crystal  space group  case  measured  functional  remark  result
CaCrP2O7  P-1  -  -  GGA-PBEsol  not the ground state  maximum spin magnetic moment on a single atom 3.178 Bohr magnetons
Na2RhF6  P-31m  -  -  r²SCAN  -  maximum spin magnetic moment on a single atom 0.738 Bohr magnetons
Ba3MnO9Sn2  P-3m1, No. 164  -  -  SOGGA  -  maximum spin magnetic moment on a single atom 2.668 Bohr magnetons
AgBrCl5KRe  P1, No. 1  -  -  TM  -  maximum spin magnetic moment on a single atom 2.320 Bohr magnetons
Ag2Bi2O2SSe  P4mm, No. 99  P_S, 1 in every 4 substituted  -  r²SCAN+D3(BJ)  -  maximum spin magnetic moment on a single atom 0.287 Bohr magnetons
CoNa2O4Sr  I-4, No. 82  (100) surface, 14.2 Å thick  -  r²SCAN  -  maximum spin magnetic moment on a single atom 2.074 Bohr magnetons
F3FrMn  Pm-3m, No. 221  -  -  MGGAC  -  maximum spin magnetic moment on a single atom 4.645 Bohr magnetons
NbCr2Se6  -  sheet  -  HSE  -  maximum spin magnetic moment on a single atom 2.902 Bohr magnetons
scheelite erbium orthovanadate  -  -  -  GGA-PBEsol  -  maximum spin magnetic moment on a single atom 2.883 Bohr magnetons
ordered Cs0.5K0.5OsF6  R-3m, No. 166  -  -  GGA-PBEsol  -  maximum spin magnetic moment on a single atom 2.073 Bohr magnetons; mixing energy relative to CsOsF6 and KOsF6 in the R-3m structure 3.116 meV per atom
tavorite-type FO4PV  -  -  -  r²SCAN  -  maximum spin magnetic moment on a single atom 1.009 Bohr magnetons
BaFeLaO6Sr  F-43m, No. 216  -  -  B1WC  not the ground state  maximum spin magnetic moment on a single atom 2.691 Bohr magnetons
Ra2LaOsO6  Fm-3m  (110) surface, 6.1 Å film  -  HSE  not the ground state  maximum spin magnetic moment on a single atom 1.463 Bohr magnetons
In2S2Se  -  Sb substituting for Se in a sheet, 11.1% Sb  -  HSE  -  maximum spin magnetic moment on a single atom 0.334 Bohr magnetons
Mn2O8SnSr2  C2/m, No. 12  (110) surface, 15.5 Å thick  -  GGA-PBEsol  -  maximum spin magnetic moment on a single atom 2.503 Bohr magnetons
1T-SiTe2  P-3m1  Mn substituting for Si, 1 in 9  -  PBEsol+SOC  -  maximum spin magnetic moment on a single atom 2.822 Bohr magnetons; maximum magnitude of the site-projected orbital moment 0.064 Bohr magnetons
AsBr2Ca3Cl  P4/mmm, No. 123  neutral As_Cl, cell size N_atoms = 28  -  r²SCAN  doubtful: two programs disagree under PBEsol  maximum spin magnetic moment on a single atom 0.948 Bohr magnetons
Rb3CrH6  Fm-3m  -  -  GGA-PBEsol  -  maximum spin magnetic moment on a single atom 2.234 Bohr magnetons
As12Fe4Pr  Im-3, No. 204  -  ordered moment = 1.59 μB (filled skutterudite, for Pr, 2 K, in 0.5 T along [001])  vdW-DF2  -  maximum spin magnetic moment on a single atom 1.966 Bohr magnetons
Br4CsF2RbV  I-4m2, No. 119  -  -  TASK  -  maximum spin magnetic moment on a single atom 1.131 Bohr magnetons
CaNi2O6Ru  R3, No. 146  -  -  r²SCAN  -  maximum spin magnetic moment on a single atom 1.687 Bohr magnetons
CoO6SeSr  P312, No. 149  (11-20) surface, 9.7 Å thick  -  r²SCAN+rVV10  -  maximum spin magnetic moment on a single atom 1.943 Bohr magnetons
HHoO  F-43m, No. 216  -  -  r²SCAN  -  maximum spin magnetic moment on a single atom 3.897 Bohr magnetons
CaMo2O4  Imma  -  -  r²SCAN+rVV10  -  maximum spin magnetic moment on a single atom 1.646 Bohr magnetons
PuBr3-type neodymium(III) bromide  -  -  -  mTASK  -  maximum spin magnetic moment on a single atom 2.960 Bohr magnetons
Cs2MnCl6  Fm-3m  -  -  vdW-DF-cx  -  maximum spin magnetic moment on a single atom 2.793 Bohr magnetons
VMoO5  P4/n  -  ordered moment = 0.41 μB (for V, 2 K, neutron powder diffraction)  N12  -  maximum spin magnetic moment on a single atom 0.882 Bohr magnetons
CaCrF5  C2/c  -  -  DFT-LDA  -  maximum spin magnetic moment on a single atom 2.943 Bohr magnetons
InMnI3  C2/m  (001) surface, 10.6 Å film  -  HSE12  not the ground state  maximum spin magnetic moment on a single atom 4.571 Bohr magnetons
CCrN4Ti4  R3m, No. 160  neutral C_i, cell size N_atoms = 40  -  HSE  -  maximum spin magnetic moment on a single atom 2.533 Bohr magnetons
La2NiPtO6  P21/c  (010) surface, 11.3 Å film  -  r²SCAN  -  maximum spin magnetic moment on a single atom 1.463 Bohr magnetons
vanadyl difluoride  Imm2, No. 44  -  -  BEEF-vdW  -  maximum spin magnetic moment on a single atom 1.044 Bohr magnetons